* CaCdW2O8 (C2/m): PBE0 theoretical minimum direct energy gap 6.77 eV, density ρ 5.42 g/cm³, formation energy with respect to competing phases 35 meV per atom
* Cr₂O₆W (P-31m, no. 162): HSE06 hybrid DFT theoretical minimum direct energy gap 3.01 eV
* Cd₃Cl₂S₂ (R-3m, no. 166): HSE06 hybrid DFT theoretical minimum direct energy gap 2.54 eV
* Cl₂S₂SnZn (P-3m1, no. 164): HSE06 hybrid DFT theoretical minimum direct energy gap 2.79 eV, theoretical E_gap with SO coupling 2.46 eV
* Al₂O₁₂Se₃ (P2₁3, no. 198): HSE06 hybrid DFT theoretical minimum direct energy gap 5.46 eV
* RaMg2As2 (P-3m1): HSE06 hybrid DFT theoretical minimum direct energy gap 1.79 eV, theoretical E_gap with SO coupling 1.59 eV
* In₂SbSe₂ (C2/m, no. 12): HSE06 hybrid DFT theoretical minimum direct energy gap 1.36 eV, theoretical E_gap with SO coupling 1.02 eV
* Se₂SiZn (Pnma, no. 62): r²SCAN+rVV10 theoretical minimum direct energy gap 1.08 eV
* OSeZn₂ (I-42d, no. 122): HSE06 hybrid DFT theoretical minimum direct energy gap 1.76 eV, theoretical E_gap with SO coupling 1.75 eV, density ρ 5.63 g/cm³, formation energy with respect to competing phases 110 meV per atom
* SiTa₂Te₄ (P2₁/c, no. 14): HSE06 hybrid DFT theoretical minimum direct energy gap 0.53 eV, theoretical E_gap with SO coupling 0.22 eV
* B₇O₁₂Sb (P-1, no. 2): HSE06 hybrid DFT theoretical minimum direct energy gap 6.15 eV
* Gd₂O₂Se₂V (R-3m, no. 166): HSE06 hybrid DFT theoretical minimum direct energy gap 2.86 eV, theoretical E_gap with SO coupling 2.68 eV
* double perovskite O₆Sr₂TaY: HSE06 hybrid DFT theoretical minimum direct energy gap 5.53 eV [experiment: band gap 4.7 eV (powder, diffuse reflectance)]
* Gd6O(CO3)6(OH)4 (P3): HSE06 hybrid DFT theoretical minimum direct energy gap 6.03 eV
* BiRu₃Sb₅ (Pmn2₁, no. 31): HSE06 hybrid DFT theoretical minimum direct energy gap 0.84 eV
* CaN₂Si (I-42d, no. 122): HSE06 hybrid DFT theoretical minimum direct energy gap 5.58 eV [experiment: CaN2Si (Pbca): optical gap 4.5 eV (at an unstated temperature, by diffuse reflectance)]